Simulation summary

Calculations on orthorhombic CaGe2O5 with r²SCANh yield a static dielectric constant of 9.8. In the lab, CaGe2O5 (phase not stated) shows a static permittivity of 10.9 (ceramic, at 10 GHz).
Calculations on tetragonal VTeI (I-4m2) with DFT-r2SCAN yield a volume of 29.9 Å³ per atom.
With r²SCAN+rVV10, we obtain for Sc7Pt2Te2 (Imm2) a formation energy of -1.06 eV per atom.
Calculations on fcc La (Fm-3m) with DFT-r2SCAN yield a shear modulus of 11 GPa and a Young's modulus of 28 GPa. Experiment gives La (P63/mmc) a Young's modulus of 39 GPa (298 K). Experiment gives La (α, hexagonal, P63/mmc) a shear modulus of 15 GPa.
With DFT-r2SCAN, we obtain for cubic TaTi7C8 (Fm-3m) a volume of 10.3 Å³ per atom.
With Boltzmann equation in PBEsol, we obtain for orthorhombic Ti4BaO9 (Pmmn) (temperature: 300) a mean lattice thermal conductivity at 300 K by the Boltzmann equation in PBEsol of 1.91 W/(m K), a lattice thermal conductivity in its worst direction at 300 K by the Boltzmann equation in PBEsol of 1.27 W/(m K), a ratio of the best direction's lattice thermal conductivity to the worst's at 300 K by the Boltzmann equation in PBEsol of 2.24, a mean width of the phonons, as a share of their frequency, at 300 K by the Boltzmann equation in PBEsol of 5.44 % and a share of the lattice thermal conductivity that is tunnelling between modes at 300 K by the Boltzmann equation in PBEsol of 38.02 %. Measurements on it find a thermal conductivity of 0.02 W/(cm K) (ceramic, 298 K).
Calculations on SrCoGa4 (Pmma) with DFT-r2SCAN yield a density of 6.39 g/cm³, an energy above competing phases of 59 meV/atom, a cohesive energy of 3.33 eV/atom and a states at Fermi level of 0.33 per eV per atom.
Calculations on Gd3GaO6 (Cmc21) with Boltzmann equation in r²SCAN (remark: without scattering by spins) yield a ratio of the best direction's lattice thermal conductivity to the worst's at 300 K by the Boltzmann equation in r2SCAN of 1.52, a lattice thermal conductivity in r2SCAN at 300 K in the worst direction of 4.05 W/(m K) and a mean lattice thermal conductivity at 300 K by the Boltzmann equation in r2SCAN of 5.01 W/(m K). When it is measured, the thermal conductivity is 3.2 W/(m K) (polycrystal, 98% dense, 295 K, laser flash).
Calculations on orthorhombic Ga3ZnON3 (Pmn21) with DFT-r2SCAN yield a bulk modulus of 184 GPa.
Calculations on CuZn2V2O8 (P-1) with r²SCAN+U yield a formation energy of -1.95 eV per atom.
Calculations on trigonal AlBiTeO6 (P312) with DFT-r2SCAN yield an electronic permittivity by r2SCAN of 4.42.
Calculations on rock-salt InN (Fm-3m) with DFT-r2SCAN yield a lattice thermal conductivity along a at 300 K by the Boltzmann equation in r2SCAN of 14.57 W/(m K), a lattice thermal conductivity along b at 300 K by the Boltzmann equation in r2SCAN of 14.57 W/(m K), a lattice thermal conductivity along c at 300 K by the Boltzmann equation in r2SCAN of 14.57 W/(m K), a free path beyond which half of the heat is carried at 300 K by the Boltzmann equation in r2SCAN of 56.7 nm, a mean lattice thermal conductivity with one isotope of each element at 300 K by the Boltzmann equation in r2SCAN of 14.58 W/(m K) and a share of the heat-carrying phonons' scattering that is by four-phonon collisions at 300 K by the Boltzmann equation in r2SCAN of 9.0 %. As measured, InN (P63mc) has a thermal conductivity of 120 W/(m K) (295 K).